DFT results

r2SCAN meta-GGA gives orthorhombic IrPt₃ (space group Pmmm) an atomic volume of 15 Å3/atom.
r2SCAN-L predicts that hexagonal close-packed Ba has an atomic volume of 64 Å3/atom. When Ba (Im-3m) is measured, the volume is 62.50 Å³/atom (5 K, diffraction).
TM gives tetragonal Ag₃NiAl₄ (space group P4/mmm) an atomic volume of 15 Å3/atom.
DFT-LDA predicts that orthorhombic KNaCuAs (space group Ama2) has an atomic volume of 23 Å3/atom.
MACE-MPA-0 (machine-learned potential) gives cubic MgZrZn₂ (space group Fm3̄m) an atomic volume of 17 Å3/atom.
DFT (PBEsol) predicts that tetragonal TaGe₂ (space group P4/nmm) has an atomic volume of 17 Å3/atom. In the lab, TaGe2 (P6222) shows a volume of 15.79 Å³/atom (diffraction).
WC gives tetragonal Ba₃La (space group P4/mmm) an atomic volume of 47 Å3/atom.
PET-OMat-S (machine-learned potential) predicts that tetragonal HfNb₂WO₁₀ (space group P4mm) has an atomic volume of 15 Å3/atom.